DFT results

Task: estimate the DFT-r2SCAN result for orthorhombic Ba2Sr3Pd (Immm, no. 71).
Answer: density of states within about 0.2 eV of the Fermi level 0.899 states/eV per atom

Task: estimate the DFT-PBEsol result for hexagonal Mg3RuPd2Sn3 (P-62m, no. 189) (remark: doubtful).
Answer: density of states within about 0.2 eV of the Fermi level 0.475 states/eV per atom

Q: What does DFT-r2SCAN give for tetragonal BeCd3Te4 (I-42m, no. 121)?
A: The calculated smallest direct gap is 1.651 eV.

Task: estimate the DFT (LDA) result for tetragonal CsAgCl2 (100) (5.0 Å slab).
Answer: surface energy 0.29 J/m²

Q: What does DFT-HSE06 give for As at the Te position (site 2 of 3) in monoclinic Pb2SeTe (Pm, no. 6) (on 1 of 6 sublattice sites)?
A: The calculated widest gap near the Fermi level is 0.718 eV and the calculated gap between filled and empty levels is 0.000 eV.
When undoped PbSe0.5Te0.5 (alloy, Fm-3m) is measured, the band gap is 0.3 eV (300 K, optical gap).

Q: What does DFT-r2SCAN give for Au at the Pt position in tetragonal SrMgHfPt2 (I-4m2, no. 119) (on 1 of 10 sublattice sites)?
A: The density of states within about 0.4 eV of the Fermi level is 0.647 states/eV per atom.

Q: What does DFT-PBEsol give for orthorhombic Cs2InBr2Cl3 (Fmm2, no. 42)?
A: The bulk modulus is 9 GPa.

Q: What does PET-OMat-S (machine-learned potential) give for tetragonal MnFe6Pt3Ni4 (P4mm, no. 99)?
A: The elastic constant C44 is 116.6 GPa and the Poisson's ratio (Hill average) is 0.283.

Task: estimate the DFT-PBEsol result for orthorhombic Ca3MgIn (Cmcm, no. 63).
Answer: elastic Debye temperature 269.3 K

Q: What does BEEF-vdW give for Re substituting for Cu in Ba2CuO3 (Immm) (1 in 5)?
A: The density of states within about 0.4 eV of the Fermi level is 0.205 states/eV per atom, the spin polarisation near the Fermi level is 22.39 %, the net spin moment of the cell is 1.013 μB and the largest spin moment on one atom is 0.711 μB.

Q: What does DFT-r2SCAN give for Sn substituting for Al in Ti5ZnAl2 (C2/m) (1 in 8)?
A: The lattice constant a is 5.663 Å, the lattice constant b is 5.662 Å, the lattice constant c is 8.581 Å, the mean distance from the doped site to its 12 nearest neighbours is 2.885 Å and the change in volume per atom is 1.195 %.

Q: What does MS0 give for Cd at the Al position in cubic NbCo4Al (F-43m, no. 216) (on 1 of 4 sublattice sites)?
A: The density of states within about 0.4 eV of the Fermi level is 0.521 states/eV per atom, the spin polarisation near the Fermi level is 17.61 %, the net spin moment of the cell is 15.19 μB and the largest spin moment on one atom is 1.075 μB.

Q: What does DFT-r2SCAN give for tetragonal Sc2AsSb (110) (P4/mmm, no. 123) (11.2 Å slab)?
A: The work function is 4.41 eV.

Task: estimate the DFT-r2SCAN result for a neutral Y vacancy in hexagonal YRh2Sn (P6_3/mmc, no. 194) (32-atom simulation cell).
Answer: density of states within about 0.4 eV of the Fermi level 0.688 states/eV per atom

Task: estimate the DFT (LDA) result for the (0001) surface of NbNi3 (P63/mmc) (8.5 Å film) (remark: doubtful: it includes the strain energy of another functional's geometry).
Answer: surface energy 2.71 J/m²

Q: What does optB88-vdW give for hexagonal MgGa2 (0001) (P6_3/mmc, no. 194) (6.8 Å slab) (remark: doubtful: it includes the strain energy of another functional's geometry)?
A: The surface energy is 1.14 J/m².

Q: What does DFT-HSE06 give for tetragonal CdSiAs2 (P-4m2, no. 115)?
A: The density of states within about 0.4 eV of the Fermi level is 0.051 states/eV per atom.

Task: estimate the DFT-HSE06 result for monoclinic LuSeO3F (010) (P2_1/m, no. 11) (13.8 Å slab).
Answer: calculated smallest direct gap 5.436 eV

Q: What does DFT-PBEsol give for orthorhombic K3NbO2S2 (Fmm2, no. 42)?
A: The calculated band gap is 3.18 eV.

Q: What does AM05 give for Zr substituting for Hf in HfTaN2 (P-3m1) (1 in 9) (remark: doubtful: it includes the strain energy of another functional's geometry)?
A: The substitution energy is -0.03 eV.

Q: What does optB88-vdW give for a neutral native P interstitial in orthorhombic ZnP2O4H4 (Pmma, no. 51) (44-atom simulation cell)?
A: The net spin moment of the cell is 1 μB and the largest spin moment on one atom is 0.629 μB.

Q: What does DFT-r2SCAN give for a film, in (100) orientation, of SrAu5Zn (~11 Å thick, outermost Au replaced by Pt)?
A: The work function is 4.75 eV.

Task: estimate the SCAN+rVV10 result for tetragonal Sc12ZnIn3 (P4/mmm, no. 123).
Answer: density of states within about 0.4 eV of the Fermi level 1.385 states/eV per atom

Q: What does DFT-HSE06 give for orthorhombic Ga3NAsSb (100) (Imm2, no. 44) (7.5 Å slab)?
A: The density of states within about 0.2 eV of the Fermi level is 0.093 states/eV per atom.

Task: estimate the DFT-HSE06 result for a film, in (10-10) orientation, of LiLaAg2P2 (thickness ≈ 15 Å, indices referred to the ordered cell, Cu substituted for the outermost Ag).
Answer: calculated band gap 0.56 eV

Q: What does DFT-r2SCAN give for hexagonal InSn (11-20) (P-6m2, no. 187) (14.6 Å slab)?
A: The calculated band gap is 0.00 eV.
In experiments on bulk InSn (phase not stated), the band gap is 0 eV (a metal, no gap).

Task: estimate the DFT-PBEsol result for the (110) surface of ScZr2Fe (Pnma) (7.7 Å film).
Answer: density of states within about 0.2 eV of the Fermi level 1.142 states/eV per atom

Task: estimate the DFT-HSE06 result for tetragonal MgCd2Hg2Se5 (100) (I-4m2, no. 119) (6.5 Å slab).
Answer: calculated band gap 1.84 eV

Task: estimate the SOGGA result for Zn at the Ag position in rhombohedral AgNi2AsO6 (R3, no. 146) (on 1 of 4 sublattice sites).
Answer: net spin moment of the cell 7.001 μB and largest spin moment on one atom 1.403 μB

Q: What does DFT-PBEsol give for Ge at the P position in orthorhombic ZnSiPAs (I2_12_12_1, no. 24) (on 1 of 8 sublattice sites)?
A: The substitution energy is 1.47 eV.

Q: What does DFT-PBEsol give for ZnInSn (F-43m) (remark: without LO-TO splitting)?
A: The highest zone-center phonon is 130 cm⁻¹.

Task: estimate the DFT-r2SCAN result for Se at the O position (next to 2 Si) in K2NiF4-type Ca2SiO4 (Se doping level: 5%).
Answer: calculated widest gap near the Fermi level 4.510 eV and calculated gap between filled and empty levels 4.510 eV